Calculated properties

As measured, RuO2 (P42/mnm) has a density of 6.97 g/cm³ (rutile). At the r²SCAN level, rutile-type RuO₂ shows a D_calc of 7.03 g/cm^3, an energy above the lowest-energy combination of other phases of -206 meV atom⁻¹ and a Fermi-level density of states of 0.38 per eV per atom.
At the HSE level, Be3SiP2Se2 (P-4m2) shows a calculated energy band gap of 2.08 eV.
At the r²SCAN level, the (010) surface of lead zirconium oxide (PbZrO₃) (Imma, no. 74) shows a surface energy of 0.75 J m⁻².
Measurements on KMgSb (P4/nmm) find a volume of 31.65 Å³/atom (diffraction). At the r2SCAN+rVV10 level, potassium magnesium antimonide (KMgSb) (P4/nmm, no. 129) shows a mean atomic volume of 31.4 Å^3/atom.
At the r²SCAN level, ZnMn4FeN6 (C2/m) shows a G of 115 GPa and an E of 295 GPa.
At the phonons at Γ and the response to a field (r2SCAN+rVV10) level, BiInGe₂Te₆ (R3, no. 146) (temperature: 900, bands: hse06, carriers: electrons, doping: 19) shows a static dielectric constant ε_s (AMSET input) of 22.9 and an effective polar-optical-phonon (POP) energy of 15 meV.
According to r2SCAN+rVV10, half-Heusler ScPtSb (F-43m) has a D_calc of 9.47 g/cm^3, an energy above the lowest-energy combination of other phases of -250 meV atom⁻¹ and a cohesion energy of 5.67 eV/atom.
According to r²SCAN, the (0001) surface of KGa₃Al₂SnP₆ (R3m, no. 160) (remark: may be polar) has a surface energy of 0.60 J m⁻².